Simulation summary

Formula & Space group & System & Theory & Remark & Result & observed \\
\hline
Rb5K3Th2Se8 & P1 & - & DFT (LDA) & - & computed bandgap 1.60 eV & - \\
tetragonal Sr3AlO4H & I4/mcm & N dopant on an O site, 1 out of 16 & DFT (r2SCAN) & - & total magnetic moment per cell 1 μB; maximum site-projected spin moment 0.635 μB & - \\
MgY2Pd3Al4 & P-4m2 & Cu substituting for Pd (8-fold site), 1 in 12 & DFT-PBEsol & - & substitution energy E_sub 1.45 eV & - \\
orthorhombic Pb2SnSSe2(100) surface & Imm2 & film thickness 4.2 Å & DFT-PBEsol & - & ionization potential (IP) 4.68 eV & - \\
LaGe5 & Immm & neutral O interstitial, 24-atom cell & DFT-PBEsol & - & N(E) within ~0.4 eV of EF 0.410 states/eV per atom & - \\
hexagonal MnCuGa & P6_3/mmc & Fe dopant on a Cu site, 1 out of 12 & DFT (r2SCAN) & doubtful & total magnetic moment per cell 42.74 μB & - \\
orthorhombic LaCo2Ga5(100) surface & Immm & film thickness 7.9 Å & DFT-PBEsol & - & work function Φ 4.33 eV & - \\
SrScP & - & (100)-cut slab, about 10 Å thick, orientation given in the ordered crystal's axes, with zirconium in place of the outermost scandium & HSE12s+SOC & - & work function Φ 3.34 eV & - \\
TiSi2-type RuAl2 & - & Zn dopant on a Ru site, 1 out of 8 & PET-OMat-S (machine-learned potential) & - & substitution energy E_sub 3.07 eV & - \\
B20 PtAl & P2_13 & vanadium dopant on a Pt site, 1 out of 16 & DFT (r2SCAN) & - & unit-cell parameter a 4.889 Å; average distance from the impurity site to the 7 nearest atoms 2.699 Å; lattice volume change on a per-atom basis 0.688 % & - \\
orthorhombic La2Zn4Al3Si & C222 & Au dopant on a Zn site (site 2 of 3), 1 out of 12 & vdW-DF2 & - & N(E) within ~0.4 eV of EF 0.317 states/eV per atom & - \\
Ba3Ag8Ga3 & P-1 & - & DFT (r2SCAN) & - & N(E) within ~0.4 eV of EF 0.476 states/eV per atom & - \\
tetragonal Nb2Si(100) surface & I4/mcm & film thickness 6.1 Å & r2SCAN+SOC & - & N(E) within ~0.2 eV of EF 1.454 states/eV per atom & - \\
trigonal Pt5SSe5Te4 & P3m1 & P dopant on a Se site (site 2 of 5), 1 out of 15 & HISS & - & N(E) within ~0.4 eV of EF 0.172 states/eV per atom & - \\
monoclinic HfSeTe & Pm & 2D sheet, layer number N = 1 & HSE12s & doubtful & computed bandgap 0.33 eV & - \\
tetragonal ScFe4P2(100) surface & P4_2/mnm & film thickness 10.2 Å & DFT (LDA) & - & work function Φ 5.05 eV & - \\
post-perovskite magnesium metagermanate & Cmcm & Au dopant on a Ge site, 1 out of 6 & GW (G0W0@r2SCAN) & - & computed widest band gap in the vicinity of the Fermi level 1.491 eV; computed energy gap between occupied and unoccupied states 1.491 eV & undoped MgGeO3 (Pbca): optical gap = 5.68 eV (polycrystal, 295 K, diffuse reflectance) \\
trigonal Ta2NbV2N5 & P3m1 & Ti dopant on a vanadium site (site 1 of 2), 1 out of 8 & r2SCAN+SOC & - & N(E) within ~0.4 eV of EF 0.245 states/eV per atom & - \\
monoclinic Zn2ZrTiSn2O10 & Cm & - & DFT (r2SCAN) & - & electron band mass 2.22 m₀ & - \\
CdZn5S2Se4 & P3m1 & P substituting for Se (site 1 of 4), 1 in 12 & SG4 & - & substitution energy E_sub 1.91 eV & - \\
Ta2MoSi2 & P4/mbm & Ge substituting for Si, 1 in 12 & DFT-PBEsol & - & N(E) within ~0.4 eV of EF 0.590 states/eV per atom & - \\
1T-niobium disulfide & - & Ta dopant on a Nb site, 1 out of 9 & HSE06+D3(BJ) & - & N(E) within ~0.4 eV of EF 0.387 states/eV per atom & - \\
hexagonal Sc3RuCoGa4 & P-6 & - & DFT-PBEsol & - & N(E) within ~0.4 eV of EF 0.565 states/eV per atom & - \\
orthorhombic K2Pd3Te4(001) surface & Fmmm & film thickness 6.7 Å & hybrid DFT (HSE06) & - & ionization potential (IP) 3.88 eV & - \\
Zr2MnCu & P4/mmm & (110) surface, 4.5 Å film & PBEsol+SOC & doubtful & magnetic moment 0.25 μB per atom & - \\
cubic LiIrGa2 & Fm-3m & Si dopant on a Ga site, 1 out of 16 & DFT (LDA) & doubtful: it includes the strain energy of another functional's geometry & substitution energy E_sub -0.08 eV & - \\
trigonal TaWCo4(10-10) surface & P-3m1 & film thickness 4.0 Å & DFT-PBEsol & - & surface energy σ 3.25 J m-2 & - \\
orthorhombic LaRu2AlO6 & Pmn2_1 & - & MACE-MPA-0 (machine-learned potential) & - & formation enthalpy -1.99 eV per atom & - \\
yttrium orthoaluminate & - & (010)-cut slab, about 11 Å thick, orientation given in the ordered crystal's axes, with sulfur in place of the outermost oxygen & DFT (LDA) & - & conduction band minimum below the vacuum level 4.67 eV & - \\
CuTiGe & I4/mmm & (100) surface, 10.8 Å film & DFT (r2SCAN) & - & computed bandgap 0.00 eV & - \\
Ta3W4Mo & P4/mmm & - & DFT-PBEsol & without LO-TO splitting & maximum zone-center phonon frequency (no LO-TO splitting) 256 cm⁻¹ & - \\
rhombohedral SnGe14Si & R3m & neutral missing Ge atom (site 9 of 14), 48-atom host supercell & DFT (r2SCAN) & - & average displacement of first-nearest-neighbor atoms away from the defect site -0.324 Å; largest displacement magnitude among host-lattice atoms 0.352 Å & - \\